DFT results

ZnCd2C3N6 [C2/m], +2% biaxial strain in the (010) plane by optPBE-vdW -> volume 13 Å³/atom
Al2LuY [P4/mmm] by DFT (PBEsol) -> density of states within about 0.4 eV of the Fermi level 0.436 states/eV per atom, highest zone-centre vibration of the computed cell 297.2 cm⁻¹, energy of mixing from YAl and LuAl in the Pm-3m structure 7.049 meV/atom
CuPtRhNb [I-4m2] by SevenNet-0 (machine-learned potential) -> formation energy -0.4 eV/atom
S [Cmme], under 8 GPa by rVV10 (remark: doubtful: the gap is so narrow that the bands may be crossed or inverted) -> theoretical smallest direct gap 0.310 eV
AgCu [I41/amd] by DFT (r2SCAN) -> formation energy 0.1 eV/atom
SnGa3AlSb2Te [Cm] by DFT (r2SCAN) -> mean distance from Ga to its 4 nearest neighbours 2.679 Å, mean distance from Al to its 4 nearest neighbours 2.679 Å
ordered Sn0.1875Si0.3125Ge0.5 [R3m] by DFT (r2SCAN) -> lowest optical phonon at the zone centre (negative if imaginary) 32.42 cm⁻¹, mean lattice thermal conductivity at 300 K 27.96 W/(m K), lattice thermal conductivity across the c axis at 300 K 33.57 W/(m K), lattice thermal conductivity along the c axis at 300 K 16.75 W/(m K), mean lattice thermal conductivity at 300 K with a single isotope of each element 32.85 W/(m K)
wolframite-type TaGaO4 [P2/c], +0.5% uniaxial strain parallel to [100] by DFT (PBEsol) -> volume 11 Å³/atom
AlPtMo3Ti3 [R3] by WC -> density of states within about 0.2 eV of the Fermi level 0.971 states/eV per atom
Li2ScGaTe4 [I-4] by DFT (PBEsol) (remark: without LO-TO splitting) -> highest zone-center phonon 308 cm-1
CuYS2 [R-3m] by PBEsol+U -> volume 25 Å³/atom [experiment: CuYS2 (Pnma): volume 21.06 Å³/atom (diffraction)]
Ga2Ti6C [P4/mmm], -1% uniaxial strain parallel to [001] by PET-MAD-S 1.6 (machine-learned potential) -> lowest optical phonon at the zone centre (negative if imaginary) 128.5 cm⁻¹
TaNb3As2P2 [Cm], -3.6% biaxial strain in the (001) plane by hybrid DFT (HSE06) -> theoretical band gap 0.0 eV
InAsO4 [Cmcm] by DFT (PBEsol) -> bulk modulus 76 GPa
SrCaGe [F-43m] by DFT (PBEsol) -> bulk modulus 33 GPa
ordered AlP0.6As0.4 [Imm2], under 1 GPa by DFT (PBEsol) -> theoretical smallest direct gap 1.316 eV
CoNiAg4 [P4/mmm] by PBEsol+SOC -> density of states within about 0.2 eV of the Fermi level 0.978 states/eV per atom, largest spin moment on one atom 1.791 μB, largest orbital moment on one atom, in size 0.151 μB
CdKSbBr3Cl3 [P1] by DFT (r2SCAN) -> mean electronic relative permittivity 3.380, long-wavelength refractive index (mean over directions) 1.838
NbW3CN3 [Pmm2] by PET-OMat-S (machine-learned potential) -> bulk modulus 358 GPa
RbH2I [Pmmn] by DFT (r2SCAN) (remark: without LO-TO splitting) -> highest zone-center phonon 4386 cm-1
Al2Pt3Sr [P6/mmm] by HISS -> volume 18 Å³/atom [experiment: volume 18.02 Å³/atom (293 K, diffraction)]
Ag4CaP2 [Cmmm], under 5 GPa by MACE-MPA-0 (machine-learned potential) -> volume 18 Å³/atom
ScNbMoGa [P4mm], -0.5% biaxial strain in the (110) plane by DFT (PBEsol) -> density of states within about 0.2 eV of the Fermi level 0.690 states/eV per atom, mean Fermi velocity 3.104 10⁵ m/s, energy relative to the unstrained cell 0.597 meV/atom, mean in-plane stress, positive in tension -1.086 GPa
CaAuAs [Amm2] by hybrid DFT (HSE06) -> density of states within about 0.4 eV of the Fermi level 0.168 states/eV per atom
ZnRhIrTa [I-4m2], -0.75% uniaxial strain parallel to [001] by DFT (r2SCAN) -> density of states within about 0.2 eV of the Fermi level 0.262 states/eV per atom, mean Fermi velocity 7.492 10⁵ m/s, energy relative to the unstrained cell 0.410 meV/atom, uniaxial stress, positive in tension -1.528 GPa
Ga2AsN [Cm] by DFT (r2SCAN) -> mean distance from N to its 4 nearest neighbours 2.007 Å, mean distance from As to its 4 nearest neighbours 2.419 Å
ordered BeHg0.5Zn0.5Te2 [P3m1] by hybrid DFT (HSE06) -> lattice constant a 4.208 Å, lattice constant c 14.10 Å, density 6.100 g/cm³, mean distance to the nearest neighbour 2.541 Å
SrLa2HfO6 [R3] by hybrid DFT (HSE06) -> theoretical smallest direct gap 6.021 eV
rock-salt PbSe, +1.8% shear, axes [001] and [110] by DFT (r2SCAN) (remark: without LO-TO splitting) -> highest zone-center phonon 36 cm-1 [experiment: unstrained PbSe (Fm-3m): zone-centre TO phonon 44 cm⁻¹ (300 K)]
SrSi4O9 [C2] by DFT (r2SCAN) -> lowest optical phonon at the zone centre (negative if imaginary) 64.93 cm⁻¹, mean electronic relative permittivity 2.854, long-wavelength refractive index (mean over directions) 1.690
ordered Cd2Se0.5S0.5Po [I-4] by PET-MAD-S 1.6+D3(BJ) (machine-learned potential) -> volume 32 Å³/atom
InVHfC [P-3m1] by DFT-LDA -> density of states within about 0.2 eV of the Fermi level 0.573 states/eV per atom